## BaSrYSbO6 (P222, No. 16)
r2SCAN + spin-orbit coupling results
spin splitting ΔE_VB: 0.00 meV
magnitude of the conduction-band spin splitting: 0.00 meV

## C14H16N2 (P21/c)
r2SCAN+rVV10 shifted to the HSE06 gap results
direct optical absorption onset E_onset at 1 μm⁻¹: 4.04 eV
theoretical onset energy in excess of the band gap E_g: 0.02 eV
direct optical absorption onset E_onset at 10 μm⁻¹: 4.15 eV
direct optical absorption coefficient α at λ = 589 nm: 0.00 per μm
maximum theoretical PV efficiency for a 0.5-micrometer-thick absorber (direct absorption only): 0.0 %

## LaRuRhP2 (I-4m2, No. 119)
DFT-r2SCAN results
absorptive part ε_2 of the interband dielectric function averaged from 800 to 2500 nm: 22

## MnRhAs2 (Pmc21)
DFT-r2SCAN results
V/N: 15.9 Å^3/atom

## Ca6N3I2Br (P-3m1, No. 164)
DFT-HSE06 results
theoretical smallest valence-to-conduction band separation at the same k-point: 3.49 eV
theoretical band gap including spin-orbit coupling: 3.17 eV
theoretical minimum vertical band gap in the presence of SOC: 3.27 eV

## Sr6Au5Sb (Immm, No. 71)
DFT-r2SCAN results
DOS at the Fermi level (SOC included): 0.47 per eV per atom

## BaGdCuSe3 (Cmcm, No. 63)
r2SCAN+rVV10 results
V/N: 25.8 Å^3/atom
measured: volume = 25.84 Å³/atom (153 K, diffraction)

## Na2Cr2O7 (P-1, No. 2)
DFT-r2SCAN results
m_e* (DOS): 7.8 m_e
300 K effective density of conduction-band states N_C: 5.4e+20 cm^-3
energy separation between the two lowest conduction bands: 0.02 eV
effective mass of holes: 16 m_e
m_h* (DOS): 11 m_e
effective valence band density of states (300 K): 9e+20 cm^-3

## Mg4Bi (I4/m, No. 87)
DFT-r2SCAN results
V/N: 23.9 Å^3/atom

## Sr4CrTaO8 (Cmmm, No. 65)
r2SCAN+U shifted to the HSE06 gap results
n_∞: 1.98
ion-clamped dielectric constant: 3.92
n(589 nm): 2.02
birefringence Δn at long wavelengths: 0.003
optical birefringence at 589 nm: 0.001
Abbe number (ν_d): 33

## FeCo2Ge2 (Pmma)
DFT-r2SCAN results
density of states at the Fermi energy: 0.71 per eV per atom

## Sc5Zr4N10 (C2/m)
DFT-r2SCAN results
average QTAIM atomic volume of Sc: 8.8 Å³
average QTAIM atomic volume of Zr: 10.9 Å³
average QTAIM atomic volume of N: 14.4 Å³

## ZrRhIn (Pnma, No. 62)
DFT-r2SCAN results
real dielectric function ε_1(633 nm): 2.5
imaginary part of the relative permittivity at 633 nm: 22

## Ti2Co2Pt (Cmcm)
DFT-r2SCAN results
density of states at the Fermi energy: 0.42 per eV per atom

## Mg2PdBi2 (Ibam)
DFT-HSE06 results
theoretical band gap including spin-orbit coupling: 0.00 eV

## GdBiO4 (C2/c, No. 15)
DFT-r2SCAN results
maximum spin moment within an atomic sphere: 6.87 Bohr magnetons

## Mn2AlC (R3m, No. 160)
DFT-r2SCAN results
nearest-neighbour bond length d(Mn–C): 1.97 Å
nearest-neighbour bond length d(Mn–Al): 2.68 Å

## Y6SnSb2Te3 (C2/m, No. 12)
r2SCAN+rVV10 results
nearest-neighbour bond length d(Y–Sn): 3.01 Å
nearest-neighbour bond length d(Y–Sb): 3.04 Å
nearest-neighbour bond length d(Y–Te): 3.13 Å

## In3NpBr7 (Cm, No. 8)
r2SCAN+rVV10 results
Np spin moment magnitude (with SOC): 2.90 Bohr magnetons
spin contribution to the total magnetic moment with SOC: 2.88 μB per formula unit

## C16H8F4I2N4 (P-1, No. 2)
r2SCAN+rVV10 results
I 5p orbital occupancy per atom: 4.8
occupied I 5p band center relative to the valence band maximum: -1.68 eV
F 2p orbital occupancy per atom: 5.2
occupied F 2p band center relative to the valence band maximum: -6.42 eV

## CoPaUS4 (P-1, No. 2)
DFT-r2SCAN results
average Co Bader charge: 0.62 e
average Pa Bader charge: 2.13 e
average U Bader charge: 1.88 e
average S Bader charge: -1.16 e

## Cs2PaI8 (C2/m, No. 12)
r2SCAN+rVV10 results
V/N: 54.7 Å^3/atom

## ordered Nb3In0.5Al0.5 (Pm-3, No. 200)
DFT-r2SCAN results
formation energy per atom: -0.14 eV atom⁻¹

## Sc6Co2Te (Immm, No. 71)
DFT-r2SCAN results
orbital-resolved DOS at E_F for Sc 3d (eV⁻¹ per Sc atom): 0.67
orbital-resolved DOS at E_F for Co 3d (eV⁻¹ per Co atom): 0.40
orbital-resolved DOS at E_F for Te 5s (eV⁻¹ per Te atom): 0.021
orbital-resolved DOS at E_F for Te 5p (eV⁻¹ per Te atom): 0.079